Simulation summary

Q: What does MACE-MPA-0 (machine-learned potential) give for magnesium tantalate (MgTa2O6) (Imm2)?
A: The atomic volume is 12.5 A^3/atom.
In the lab, MgTa2O6 (P42/mnm) shows a volume of 11.38 Å³/atom (diffraction).

Q: What does PET-OMAD-S (machine-learned potential) give for SnGe2STe2 (P3m1) (at 1 GPa)?
A: The atomic volume is 24.8 A^3/atom.

Q: What does r2SCAN give for NiCuAl2 (R3m)?
A: The atomic volume is 13.1 A^3/atom.

Task: estimate the EAM (force field) result for ordered Ta2W0.5Mo0.5 (Amm2).
Answer: atomic volume 17.2 A^3/atom

Task: estimate the HSE06 result for LaAg2GeSi (I4mm) (-1.2% biaxial strain in the (001) plane).
Answer: atomic volume 20.0 A^3/atom

Task: estimate the r2SCAN0+SOC result for ScIn2AuO6 (P-1).
Answer: atomic volume 11.8 A^3/atom

Q: What does r2SCAN give for TiNi5P (P4/mmm)?
A: The atomic volume is 11.6 A^3/atom.

Q: What does PBEsol give for BeCd3SeTe3 (R3m)?
A: The atomic volume is 29.8 A^3/atom.

Task: estimate the r2SCAN result for BeZn3S2Se2 (Cmm2) (+1% biaxial strain in the (001) plane).
Answer: atomic volume 19.9 A^3/atom

Q: What does GAM give for Y2AgSn (P4/mmm) (remark: doubtful: it relaxed to a cell whose proportions differ from the given one's by over 8%)?
A: The atomic volume is 26.0 A^3/atom.

Q: What does GFN1-xTB (tight binding) give for MoSSe (Cm) (+0.75% biaxial strain in the (100) plane) (remark: doubtful: it relaxed to a cell whose proportions differ from the given one's by over 8%)?
A: The atomic volume is 19.1 A^3/atom.

Task: estimate the r2SCAN result for ordered Mg0.5Hg0.5O (R-3m).
Answer: atomic volume 13.4 A^3/atom

Task: estimate the vdW-DF2 result for MgGeSbAsO8 (Cm).
Answer: atomic volume 12.9 A^3/atom

Task: estimate the HSE12s result for Ti3Cu4Si2 (P-62m).
Answer: atomic volume 13.6 A^3/atom

Q: What does PET-OMAD-S (machine-learned potential) give for ZrNbAs (I4/mmm) (+1.6% biaxial strain in the (001) plane)?
A: The atomic volume is 18.3 A^3/atom.

Task: estimate the r2SCAN result for BaIrBr6 (R-3m).
Answer: atomic volume 30.5 A^3/atom